Computed values

CdGeTeO6 (P-31m), -1.5% biaxial strain in the (0001) plane, other dimensions held by HSE06+D3(BJ) → DOS near EF (about ±0.4 eV) 0.407 states/eV per atom
PtTe (P42/m) by PBEsol → DOS near EF (about ±0.4 eV) 0.247 states/eV per atom
Fe2Ni3Ge (P-3m1) by MS2 (remark: doubtful: the cells may differ in a second way, such as a distortion that only some of them made, so their differences needn't come from the stated change) → DOS near EF (about ±0.4 eV) 0.621 states/eV per atom, spin polarization P close to the Fermi level -34.11 %, maximum atom-resolved spin moment 2.860 Bohr magnetons
PdAu2 (Cmcm) by r2SCAN → DOS near EF (about ±0.4 eV) 0.333 states/eV per atom, relative energy E_rel (reference: I4/mmm ordering) -17.28 meV atom⁻¹
HfZr2Ru4Ge2Si2 (Immm), at the lattice parameters of HfZr2Ni4Ge2Si2 by PBEsol → DOS near EF (about ±0.4 eV) 0.540 states/eV per atom, polycrystalline shear modulus in the Voigt-Reuss-Hill approximation 76.10 GPa, polycrystalline Young's modulus (Hill) 210.1 GPa, isotropic Poisson ratio (VRH) 0.381, longitudinal acoustic velocity (polycrystalline average) 6.203 km s⁻¹, transverse elastic wave velocity in the polycrystal 2.723 km s⁻¹
Fe2AgGa3 (P4/mmm), ferromagnetic (110) planes stacked antiferromagnetically by r2SCAN → DOS near EF (about ±0.4 eV) 0.507 states/eV per atom, maximum atom-resolved spin moment 2.248 Bohr magnetons
CoAg4Cu3 (Pm) by HSE06 → DOS near EF (about ±0.4 eV) 0.259 states/eV per atom, maximum atom-resolved spin moment 2.043 Bohr magnetons
NbV3Ge8 (Immm) by SOGGA11 → DOS near EF (about ±0.4 eV) 0.460 states/eV per atom
BaSrCaFeO6 (P4/nmm) by r2SCAN+rVV10 → DOS near EF (about ±0.4 eV) 0.338 states/eV per atom, spin polarization P close to the Fermi level -88.33 %, maximum atom-resolved spin moment 2.392 Bohr magnetons
NiLu2S4 (Fd-3m) by r2SCAN (remark: not the ground state) → DOS near EF (about ±0.4 eV) 0.474 states/eV per atom, spin polarization P close to the Fermi level -96.65 %, maximum atom-resolved spin moment 1.411 Bohr magnetons
HfTi2Zn2Al2 (C2/m) by HSE06 → DOS near EF (about ±0.4 eV) 0.556 states/eV per atom
Ta3O8 (Pmma), [010] axis strained uniaxially by +1.5% by LDA → DOS near EF (about ±0.4 eV) 0.409 states/eV per atom
CoGa3 (P42/mnm) by PBEsol → DOS near EF (about ±0.4 eV) 0.348 states/eV per atom, polycrystalline shear modulus in the Voigt-Reuss-Hill approximation 73.39 GPa, polycrystalline Young's modulus (Hill) 181.7 GPa, stiffness matrix element C11 226.4 GPa, stiffness matrix element C12 67.58 GPa, stiffness matrix element C13 76.04 GPa
TaMnSe5 (P21/m), no spin by BEEF-vdW → DOS near EF (about ±0.4 eV) 0.518 states/eV per atom, E − EFM (FM-initialized reference) 585.8 meV per Mn atom
Sr2ZrBiO6 (P21/c) by PBEsol → DOS near EF (about ±0.4 eV) 0.208 states/eV per atom
FeCo15Ni4 (P4/mmm), pressure: 5 GPa by r2SCAN → DOS near EF (about ±0.4 eV) 0.864 states/eV per atom, spin polarization P close to the Fermi level -68.87 %, maximum atom-resolved spin moment 2.804 Bohr magnetons
Pd8SbP2 (C2/m), -1.5% (100) biaxial strain by r2SCAN → DOS near EF (about ±0.4 eV) 0.349 states/eV per atom, strain energy 5.597 meV atom⁻¹, average in-plane normal stress (+ tensile, − compressive) -4.038 GPa
AgAu7CuSn2 (Cm), -2.25% strain along the [100] axis, no transverse cell relaxation by LDA → DOS near EF (about ±0.4 eV) 0.309 states/eV per atom
Ir12Co2Ni (I4/m) by r2SCAN → DOS near EF (about ±0.4 eV) 0.936 states/eV per atom, spin polarization P close to the Fermi level -10.46 %, maximum atom-resolved spin moment 1.987 Bohr magnetons
Zr2PdAuGa2 (P3m1), P3m1 order with 25% unlike pairs by r2SCAN → DOS near EF (about ±0.4 eV) 0.494 states/eV per atom
Li3CdIr4Rh4Al4 (P-43m) by r2SCAN (remark: doubtful) → DOS near EF (about ±0.4 eV) 0.521 states/eV per atom
Ni5Al6 (Immm), (001) in-plane biaxial strain of +2%, no out-of-plane cell relaxation by vdW-DF-cx → DOS near EF (about ±0.4 eV) 0.410 states/eV per atom
MoSnS4 (Pmmn) by r2SCAN → DOS near EF (about ±0.4 eV) 0.384 states/eV per atom
AuZnAs (P-43m) by r2SCAN (remark: doubtful) → DOS near EF (about ±0.4 eV) 0.415 states/eV per atom, relative energy E_rel (reference: F-43m ordering) 59.87 meV atom⁻¹
ordered Hf0.25Zr0.75Si2 (Cm), Cm ordered phase by r2SCAN → DOS near EF (about ±0.4 eV) 0.252 states/eV per atom
Sc6NiPt3Cu6 (P-6), pressure: 1.5 GPa by r2SCAN → DOS near EF (about ±0.4 eV) 0.646 states/eV per atom
FeAu (R-3m), spins alternating (11-20) planes by PBEsol → DOS near EF (about ±0.4 eV) 1.294 states/eV per atom, maximum atom-resolved spin moment 2.685 Bohr magnetons, relative energy vs. the run started from ferromagnetic order 235.9 meV per Fe atom [measured: FeAu (P4/mmm): ordered moment 2.5 μB (film, for Fe)]
MgCuO2 (Cmme) by rev-vdW-DF2 → DOS near EF (about ±0.4 eV) 0.283 states/eV per atom
CrIr2Ni (I-4m2) by TASK → DOS near EF (about ±0.4 eV) 1.062 states/eV per atom, maximum atom-resolved spin moment 3.108 Bohr magnetons
Y2Mo2O7 pyrochlore, +1.6% strain along the [001] axis, no transverse cell relaxation by PBEsol → DOS near EF (about ±0.4 eV) 0.302 states/eV per atom, spin polarization P close to the Fermi level 85.68 %, maximum atom-resolved spin moment 1.083 Bohr magnetons, strain energy 2.880 meV atom⁻¹, uniaxial tensile stress (negative in compression) 5.021 GPa
BaV3O8 (C2/m) by BEEF-vdW → DOS near EF (about ±0.4 eV) 0.279 states/eV per atom, spin polarization P close to the Fermi level 91.75 %, maximum atom-resolved spin moment 0.874 Bohr magnetons
Ni2GeS4 (Fd-3m) by PBEsol → DOS near EF (about ±0.4 eV) 0.653 states/eV per atom, stiffness matrix element C11 106.7 GPa, stiffness matrix element C12 96.48 GPa, stiffness matrix element C44 39.58 GPa